Mn ferrite in No. 141; r²SCAN; maximum spin magnetic moment on a single atom 4.122 μB; vs experiment: MnFe2O4 (spinel, Fd-3m): ordered moment = 4.6 μB (for Mn, 4.2 K, tetrahedral A site, neutron diffraction)
CoCu in No. 194, (10-10) face, 8.5 Å thick film; PBEsol; electron work function 4.90 eV
W3MoS4O4 in No. 8; LDA (remark: doubtful: it includes the strain energy of another functional's geometry); formation energy from the elements -1.69 eV per atom
Mg2Cd4S5Se in No. 156, gold substituting for magnesium (next to 1 S and 3 Se), 1 in every 6 substituted; HSE06 (remark: doubtful); total magnetic moment per cell 0.000 μB; maximum spin magnetic moment on a single atom 0.000 μB
Co3Fe in No. 221; PBEsol; formation energy from the elements 0.02 eV per atom
RbNaTiF6 in No. 216, (110) face, 9.0 Å thick film; PBEsol; calculated min. direct gap 4.148 eV
TiSiGe in P2/c, neutral Si vacancy, 24-atom cell; PBEsol; avg. 1NN radial relaxation around the defect (+ outward, − inward) -0.035 angstrom; largest atomic shift in the host crystal 0.191 angstrom
NaSi2N3 in No. 36; PBEsol; a-axis lattice constant 9.487 angstrom; lattice parameter b 5.497 angstrom; lattice constant c 4.877 angstrom; mass per unit volume 3.165 g/cm^3; average nearest-neighbor distance ⟨dNN⟩ 1.830 angstrom; mean bond length at the Na site for 5-fold coordination 2.467 angstrom; vs experiment: a = 9.468, b = 5.502, c = 4.878 Å (293 K, powder X-ray diffraction, on the paper's own axes)
hexagonal close-packed metallic lead, (0001) face, 17.5 Å thick film; LDA (VWN); density of states within about 0.2 eV of the Fermi energy 0.508 states/eV per atom
Ga3Al2N5 in R3m; HSEsol; calculated maximum gap around the Fermi energy 3.620 eV; calculated energy separation between the highest filled and lowest empty states 3.620 eV; vs experiment: Al0.4Ga0.6N (alloy, wurtzite, P63mc): band gap = 4.22 eV (film, 295 K, optical transmission)
Ta2PdS6 in C2/m, sheet, 1 layer; LDA; density of states within about 0.2 eV of the Fermi energy 0.147 states/eV per atom
GeSb2Se2Te2 in R3m; HSEsol; calculated min. direct gap 0.621 eV